Crystal & Symmetry & Case & Functional & Volume [Å³/atom] & measured \\
\hline
CoNbO4 & Cmmm & at 15 GPa & DFT (PBEsol) & 9.5 & CoNbO4 (C2/m) at ambient pressure: volume 11.76 Å³/atom (diffraction) \\
rhombohedral ZnSiPAs & #160 & ε$_{biax}$ = -1% in the (0001) plane & DFT (PBE) & 20.7 & - \\
monoclinic Na$_2$Cu$_4$S$_3$ & #12 & ε$_{biax}$ = +1.2% in the (010) plane & r2SCAN meta-GGA & 16.6 & unstrained Na2Cu4S3 (C2/m): volume 16.50 Å³/atom (diffraction) \\
tetragonal WNi & #123 & ε$_{biax}$ = -2.4% in the (001) plane & PET-OMat-S (machine-learned potential) & 13.2 & - \\
orthorhombic SnO & #64 & - & r2SCAN+rVV10 & 17.6 & SnO (P4/nmm): volume 17.48 Å³/atom (diffraction) \\
tetragonal Sr$_2$CaHf$_3$O$_9$ & #123 & at 4.5 GPa & r2SCAN meta-GGA & 13.4 & - \\
elpasolite Rb$_2$KCrF$_6$ & - & - & DFT (PBEsol) & 17.0 & volume 17.14 Å³/atom (diffraction) \\
monoclinic Cd$_4$SSe$_2$Te & #8 & - & PET-OMAD-S (machine-learned potential) & 28.6 & - \\